[rev-vdW-DF2] CaAgTeI (R-3m): electron band mass = 0.25 m_e
[MACE-MPA-0 (machine-learned potential)] U-Pt-Al compound UPt5Al2 (I4/mmm, No. 139): volume per atom = 16 Å³ per atom
[r2SCAN] W2Ti3Hf2N7 (R3m): ρ_calc = 11.18 g/cc, mean nearest-neighbour (NN) spacing = 2.159 Å, unit-cell parameter a = 3.070 Å, unit-cell edge length c = 52.79 Å, W-site bond length averaged over the 6 nearest neighbours = 2.180 Å
[r2SCAN] K2CdGeO4 (I-4, No. 82) (remark: doubtful): hole effective mass m_h* harmonically averaged over directions = 5.117 m_e
[PBEsol+D3] barium calcium magnesium arsenide BaCaMg4As4 (Cmmm, No. 65): volume per atom = 23 Å³ per atom
[PET-OMat-S (machine-learned potential)] AsS2 (P63/mmc, No. 194) (remark: doubtful: it includes the strain energy of another functional's geometry): ΔE_f = 0.3 eV atom⁻¹
[PBEsol] Ta-W-Cu-Rh compound TaWCu2Rh2 (Imm2, No. 44): density of states within about 0.2 eV of the Fermi energy = 0.943 states/eV per atom
[SevenNet-0 (machine-learned potential)] Fe-Pd-Pt compound Fe3Pd3Pt2 (Pmmm, No. 47): bulk modulus B_0 = 147 GPa
[v2-sregTM] Mg-Ti-Co compound MgTi3Co4 (R-3m, No. 166): net magnetic moment μ = 0.3 μB per atom
[r2SCAN] Nb-Mn-Pt compound Nb2Mn3Pt (P63/mmc, No. 194): ΔE_f = -0.1 eV atom⁻¹
[rev-vdW-DF2] Al4SeS3 (Cm): Al-site bond length averaged over the 4 nearest neighbours = 2.416 Å
[PBEsol] RbKBrI (P4/mmm, No. 123), under biaxial strain of -1.6% in the (110) plane (remark: without LO-TO splitting): top zone-centre optical mode = 128 cm^-1
[MACE-MPA-0 (machine-learned potential)] Co6PdNi5 (Immm): volume per atom = 11 Å³ per atom
[r2SCAN+rVV10] CO2 (Pbcn, No. 60), at 4.5 gigapascals: volume per atom = 11 Å³ per atom; vs expt.: CO2 (Pa-3) at ambient pressure: volume 14.82 Å³/atom (150 K, diffraction)
[r2SCAN] Ta-Mn-Ni-Rh compound TaMnNiRh (I-4m2, No. 119), -0.75% [001] uniaxial strain: density of states within about 0.4 eV of the Fermi energy = 0.712 states/eV per atom, largest single-site spin moment (m_max) = 3.293 μB
[MS-B86bl] Nb-Ir compound Nb5Ir (Cmmm, No. 65), at 8 gigapascals: volume per atom = 16 Å³ per atom
[optB88-vdW] Cu2SnTe3 (Imm2): density of states within about 0.2 eV of the Fermi energy = 0.216 states/eV per atom
[r2SCAN] MgHfPd2 (Fm-3m): density of states within about 0.2 eV of the Fermi energy = 0.543 states/eV per atom, mean Fermi velocity ⟨v_F⟩ = 6.390 10⁵ m/s, Hill-averaged shear modulus G_H = 43.64 GPa, E_VRH = 118.5 GPa, C11 = 179.2 GPa, C12 = 119.5 GPa
[MACE-MPA-0 (machine-learned potential)] Li-Hf-Pt-Ga compound LiHfPtGa (F-43m, No. 216): v_L (polycrystal) = 4.543 km/s, S-wave velocity of the polycrystalline material = 2.269 km/s, θ_D from elastic constants = 304.2 K
[GAM] Li2HAsS4 (P1, No. 1): volume per atom = 21 Å³ per atom
[vdW-DF3-opt2] Sc4SnGeSe2 (P2/m, No. 10): ΔE_f = -1.2 eV atom⁻¹
[r2SCAN] Sn3GeO8 (Pmmm, No. 47), under biaxial strain of +1% in the (010) plane: volume per atom = 12 Å³ per atom
[PBEsol] LaPd6Pb (P4/mmm): density of states within about 0.2 eV of the Fermi energy = 0.255 states/eV per atom, Hill-averaged shear modulus G_H = 51.66 GPa, E_VRH = 138.3 GPa, C11 = 197.1 GPa, C12 = 109.8 GPa, C13 = 118.0 GPa
[revTPSS] SnMoO4 (I41md): net magnetic moment μ = 0.3 μB per atom
[EAM (force field)] Co-Pt-Pd-Ni compound Co3Pt2PdNi6 (Pmm2, No. 25): Hill-averaged shear modulus G_H = 62.91 GPa, E_VRH = 170.1 GPa, Poisson's ratio (Voigt–Reuss–Hill average) = 0.352, v_L (polycrystal) = 4.772 km/s, S-wave velocity of the polycrystalline material = 2.282 km/s, θ_D from elastic constants = 336.1 K
[PBEsol] As3Cl14Br (I4/m, No. 87): volume per atom = 27 Å³ per atom
[r2SCAN] iron germanide Fe13Ge3 (Pm-3m, No. 221), -1.5% [111] uniaxial strain: net magnetic moment μ = 1.9 μB per atom
[HISS] Fe-Pd-Au compound FePd3Au (Cmcm, No. 63): volume per atom = 15 Å³ per atom
[PET-OMat-S (machine-learned potential)] Ti-Mo-Pt compound Ti4MoPt3 (P4/mmm, No. 123): ΔE_f = -0.7 eV atom⁻¹
[r2SCAN] MgCdC2O6 (R-3), on the lattice of MgFeC2O6: bulk modulus B_0 = 174 GPa
[DSH] SiO2 (P6322, No. 182), -1.6% [11-20] uniaxial strain: calculated E_g = 10.6 eV; vs expt.: unstrained SiO2 (hexagonal, P3121): band gap 8.9 eV (direct)
[r2SCAN] barium scandium silver selenide BaScAgSe3 (P21/m, No. 11), under biaxial strain of +0.8% in the (001) plane: calculated smallest direct gap = 1.072 eV